DFT results

hexagonal K3Bi (space group P63/mmc), at 2 GPa by r²SCAN => V/N 40 Å³/atom; vs expt.: K3Bi (P63/mmc) at ambient pressure: volume = 45.17 Å³/atom (diffraction)
PdSn (space group No. 11) by PBEsol => V/N 19 Å³/atom; vs expt.: PdSn (Pnma): volume = 18.74 Å³/atom (diffraction)
Ge2SnTe4 (space group C2/m), -2.4% biaxial strain in the (001) plane by PBEsol => V/N 28 Å³/atom
Sn (space group No. 63), +3% (001) biaxial strain by PET-MAD-S 1.6 (machine-learned potential) => V/N 40 Å³/atom; vs expt.: unstrained Sn (I41/amd): volume = 27.05 Å³/atom (diffraction)
K₂CdSnI₆ (space group No. 146), -1% (0001) biaxial strain by HSE06 => V/N 43 Å³/atom
Ta2TiSi2C5 (space group P3m1), at 5 GPa by PBEsol => V/N 12 Å³/atom
In₂Al₂As₃Sb (space group No. 160) by PBEsol => V/N 27 Å³/atom
Ba₂LaTaO₆ (space group No. 12), +0.5% [100] uniaxial strain by r²SCAN => V/N 16 Å³/atom
CuScOTe (space group P4/nmm) by r²SCAN => V/N 17 Å³/atom
Pd₃Al (space group No. 139) by r²SCAN => V/N 15 Å³/atom
CoPd (space group No. 166), under 10 GPa pressure by SevenNet-0 (machine-learned potential) => V/N 13 Å³/atom
gamma-MoNi₃ by PET-OMat-S (machine-learned potential) => V/N 12 Å³/atom; vs expt.: volume = 11.90 Å³/atom (diffraction)
IrNTe (space group No. 14) by mBEEF => V/N 15 Å³/atom
Sc3Te2S2 (space group C2/m) by PBEsol => V/N 24 Å³/atom
CaFeSb2 (space group P4/nmm), at 1 GPa by PET-OMat-S (machine-learned potential) => V/N 23 Å³/atom
ScSH (space group No. 187) by HSEsol => V/N 12 Å³/atom
NpBr₄ (space group No. 141) by CHGNet 0.3.0 (machine-learned potential) => V/N 33 Å³/atom
Zr₂Ag₂Ga₃Sn (space group No. 69) by r²SCAN => V/N 18 Å³/atom
Hf2Ta3N4 (space group P-3m1) by r²SCAN => V/N 12 Å³/atom
KSbTe₂ (space group No. 160) by r²SCAN => V/N 36 Å³/atom
Ru₂Ge₃ (space group No. 167), -0.5% (101̄0) biaxial strain by HSE06 => V/N 17 Å³/atom; vs expt.: unstrained Ru2Ge3 (Pbcn): volume = 14.68 Å³/atom (diffraction)
PbTeWO₆ (space group No. 143) by HSE06 => V/N 16 Å³/atom
In2AlTe4 (space group I-4) by MS-B86bl => V/N 38 Å³/atom
Hf₃TiO₈ (space group No. 115) by r²SCAN => V/N 11 Å³/atom
TaWMo₄CuIr (space group No. 25) by MACE-MPA-0 (machine-learned potential) => V/N 15 Å³/atom
theta-Al₂O₃ by mBEEF => V/N 9 Å³/atom; vs expt.: volume = 9.37 Å³/atom (diffraction)
Y₃Cu₃AlIn₂ (space group No. 38), ordered Amm2 structure with 33% unlike-atom pairs by r²SCAN => V/N 20 Å³/atom
AgInPb₅ (space group No. 123) by HSE06 => V/N 30 Å³/atom
WMoN2 (space group P-6m2) by PBEsol => V/N 10 Å³/atom
SrAlB₂O₆ (space group No. 148) by LDA => V/N 10 Å³/atom
Sc₂CoAlGe (space group No. 12) by PBEsol => V/N 17 Å³/atom
zinc-blende SiGe (space group F-43m), -1% uniaxial strain along [001] by LDA => V/N 21 Å³/atom